First-principles data

Crystal; Space group; System; Functional; Remark; Result; experiment
Mg3ZnTe4; P-4m2; -; revPBE; -; calculated energy gap 2.39 eV; -
AlTaO4; Cmmm; -; r2SCAN; -; conduction-band effective mass 0.89 m_0; -
ZrO2; P42/nmc; +2.4% biaxial strain in the (001) plane; PBE; -; "lowest zone-center optical phonon frequency (negative if imaginary) -45.42 cm^-1; mean clamped-ion dielectric constant 5.546; directionally averaged long-wavelength refractive index 2.355; birefringence (n_e − n_o) -0.218"; "ZrO2 (tetragonal, P42/nmc): refractive index = 2.05 (film, visible region, approximate); unstrained ZrO2 (baddeleyite, P21/c): size of the birefringence = 0.07 (single crystal, at 589 nm); unstrained ZrO2 (tetragonal, P42/nmc): electronic permittivity = 4.9 (orientation average)"
Cr3TaCN3; P3m1, #156; -; PET-OMat-S (machine-learned potential); -; lowest zone-center optical phonon frequency (negative if imaginary) 129.6 cm^-1; -
Ba3ZrTi2O9; Amm2; -3% uniaxial strain along [100]; rSCAN; -; calculated energy gap 3.05 eV; -
V2NbN3; P-3m1, #164; in the Ti2NbN3 lattice; PBEsol; -; calculated energy gap 0.00 eV; -
ZB InP; -; -0.5% [110] uniaxial strain; GFN1-xTB (tight binding); without LO-TO splitting; top zone-centre optical mode 334 cm^-1; unstrained InP (zinc blende (B3), F-43m): highest zone-centre phonon = 306.9 cm⁻¹ (confocal micro-Raman)
zinc-blende BeSe; F-43m, #216; -; GW (G₀W₀@LDA); -; calculated energy gap 3.54 eV; band gap = 4.3 eV (adamantine, 300 K)
Sr2OCl2; Cmmm, #65; at 3 GPa; r2SCAN; -; cell volume per atom 22.6 Å3/atom; -
Mg3Cu3As4; P-43m, #215; -; PBE; -; cell volume per atom 20.4 Å3/atom; -
HfVSi2; Pmmm; -; r2SCAN; -; lowest zone-center optical phonon frequency (negative if imaginary) -84.86 cm^-1; -
MgGe2SnTe5; P3m1; -; rev-vdW-DF2; -; calculated energy gap 0.00 eV; -